Calculated properties

[DFT-PBE] SiO2, (110) film, about 12 Å thick: electron affinity = 4.2 eV
[DFT (LDA)] MoSTe, nanosheet (remark: doubtful): electron affinity = 4.9 eV
[WC] ordered Mg₀.₆Zn₀.₄O in I4/mmm, No. 139, (110) surface, d_slab = 8.5 Å: electron affinity = 2.6 eV
[DFT-r2SCAN] ordered InP₀.₅As₀.₅ in R3m, No. 160, (11-20) surface, d_slab = 8.6 Å: electron affinity = 4.0 eV
[DFT-PBE] anticotunnite Na₂S, (010) surface, d_slab = 6.5 Å: electron affinity = 2.3 eV
[DFT-r2SCAN] CdHg₄Se₄Te in Imm2, No. 44, (010) surface, d_slab = 9.0 Å: electron affinity = 4.7 eV
[DFT-PBE] ferroelectric LiTaO₃, (11-20) surface, d_slab = 10.3 Å: electron affinity = 3.3 eV
[r²SCAN+rVV10] 2H-MoTe₂ in P6₃/mmc, No. 194, nanosheet, 2L: electron affinity = 3.9 eV [observed: MoTe2 (P63/mmc): electron affinity 4.14 eV (film, 5.6 nm, UPS valence edge combined with the Tauc gap)]